Calculated properties

At the r²SCAN level, YbScS2 (R-3m) shows a bulk modulus B of 89 GPa. According to r²SCAN, orthorhombic RbCuS (Cmcm, No. 63) (no spin) has a formation energy per atom of -0.88 eV per atom. According to r²SCAN, rhombohedral Hf$_2$Ta$_2$Sn (R-3m, No. 166) has a net magnetic moment μ of 0.00 Bohr magnetons per atom. According to r²SCAN+rVV10, Ac2GeBr2 (R-3m) has a mean atomic volume of 36.7 Å³/atom. According to r²SCAN+U, Li3V2O5 (Fddd) has a largest atomic magnetic moment of 1.44 Bohr magnetons, a magnetization of 0.00 T and an energy change from FM to the most stable non-FM ordering of -9 meV per magnetic atom. According to r²SCAN, BaCuO2 (P4/mmm) has a formation energy per atom of -1.80 eV per atom. At the HSE06 level, hexagonal ZnGeS2 (P63mc) shows a calculated E$_{gap}$ of 2.01 eV. According to r²SCAN, Sr2NiMoO6 (I4/m) has a calculated E$_g$^dir of 2.03 eV. According to BEEF-vdW, monoclinic KAg$_2$F$_7$ (C2, No. 5) has a theoretical density of 3.47 g/cm3. At the HSE06 level, tetragonal RbNa$_2$PtAu (I4mm, No. 107) shows a calculated E$_{gap}$ of 0.00 eV. At the r²SCAN level, β-YF3-type gadolinium(III) fluoride shows a formation energy per atom of -4.41 eV per atom. Measurements on it find a formation enthalpy of -1699 kJ/mol (orthorhombic, 298 K). At the r²SCAN level, monoclinic Yb$_2$Ta$_2$WGe$_4$ (P2$_1$/c, No. 14) shows a formation energy per atom of -0.51 eV per atom. According to PBEsol against the same structure, orthorhombic Li$_2$GeO$_3$ (lithium metagermanate) (Cmc2$_1$, No. 36) (compare: structure) has an E − E$_{ref}$ (PBEsol, ref: lower-energy structure in the trial report) of 25 meV atom⁻¹. At the PBE level, 2-manganese tetraphosphide (P-1, No. 2) shows a net magnetic moment μ of 0.00 Bohr magnetons per atom. At the r²SCANh level, rhombohedral Ca$_2$BiInO$_6$ (R-3, No. 148) shows a calculated E$_g$^dir of 2.53 eV, a theoretical density of 6.17 g/cm3 and a formation energy ΔE$_{cp}$ relative to the most competing phases of 43 meV atom⁻¹. At the r²SCAN level, MgB2ON2 (Cmc21) shows a calculated E$_{gap}$ of 5.26 eV. According to r²SCAN, tetragonal EuPt$_2$Sb$_2$ (P4/nmm, No. 129) has a mean atomic volume of 23.0 Å³/atom. At the r²SCAN+rVV10 level, monoclinic Cs$_2$KBiCl$_6$ (P2$_1$/c, No. 14) shows a mean atomic volume of 34.6 Å³/atom. At the HSEsol level, tetragonal Hg$_2$GeSe$_4$ (I-42m, No. 121) shows a calculated E$_g$^dir of 1.36 eV, a theoretical density of 6.80 g/cm3 and a formation energy ΔE$_{cp}$ relative to the most competing phases of 10 meV atom⁻¹. In experiments on Hg2GeSe4 (I-4), the optical gap is 1.17 eV (at an unstated temperature, by diffuse reflectance). In experiments on Hg2GeSe4 (low-temperature tetragonal, I-4), the density is 7.223 g/cm³ (298 K, calculated from lattice parameters, X-ray). At the r²SCAN+rVV10 level, RhPdAg2Cd4 (P4mm) shows a mean atomic volume of 17.3 Å³/atom. According to r²SCAN, La2NiSb (Pnma) has a theoretical density of 6.77 g/cm3. At the r²SCAN+D4 level, NH2S3Cl4 (P1) shows a net magnetic moment μ of 0.00 Bohr magnetons per atom. According to HSE06, cubic perovskite barium hafnium sulfide has a calculated E$_{gap}$ of 1.44 eV. At the optB88-vdW level, orthorhombic GeTe (germanium(II) telluride) (Pnma, No. 62) shows a theoretical density of 5.92 g/cm3. When GeTe (rhombohedral, low-temperature, R3m) is measured, the density is 6.2 g/cm³ (experimental density). According to r²SCAN with spin-orbit coupling, tetragonal AgInTe$_2$ (silver indium ditelluride) (I-42d, No. 122) has a r²SCAN valence-band split-off gap Δ$_{so}$ of 0.645 eV, a r2SCAN spin splitting at the valence band maximum of 3 meV, an α$_R$ (VBM, r2SCAN) of 0.24 eV Å, a uniaxial share of the spin texture around the valence band maximum, calculated with r2SCAN of 50 % and an overall weight of one spin axis in the VB-edge spin texture with the r2SCAN meta-GGA of 50 %. According to HISS, cubic TiAuGa (F-43m, No. 216) has a calculated bandgap energy E$_g$ from HISS of 0.99 eV and an offset of the lowest direct gap above the band gap calculated with HISS of 0.58 eV. According to r²SCAN, monoclinic K$_5$BiO$_5$ (Cm, No. 8) has a theoretical density of 3.70 g/cm3 and a cohesive energy of 3.30 eV per atom. At the PBEsol+DMFT at 600 K with U = 5.7 eV and J = 0.4 eV level, rhombohedral CrBO$_3$ (chromium orthoborate) (R-3c, No. 167) (u: 5.7, j: 0.4, double counting: following, kelvin: 600) shows a proportion of states on the magnetic ions at the poorer edge of the DMFT band gap, defined as 0 if the gap is absent or set by a broad band of 87 %. According to PBE, orthorhombic Hf$_2$Ta$_2$TeSe (Pmma, No. 51) has a net magnetic moment μ of 0.00 Bohr magnetons per atom. According to r²SCAN+U+rVV10, rhombohedral Mn$_3$WO$_6$ (R3, No. 146) has a theoretical density of 6.48 g/cm3 and a formation energy ΔE$_{cp}$ relative to the most competing phases of 11 meV atom⁻¹. According to r²SCAN, rhombohedral Li$_3$SbSe$_3$ (R3c, No. 161) has a theoretical density of 3.91 g/cm3, a formation energy ΔE$_{cp}$ relative to the most competing phases of 13 meV atom⁻¹ and a cohesive energy of 3.13 eV per atom. According to HSE06, hexagonal Al$_2$AsTe (P6$_3$/mmc, No. 194) has a calculated E$_{gap}$ of 1.57 eV.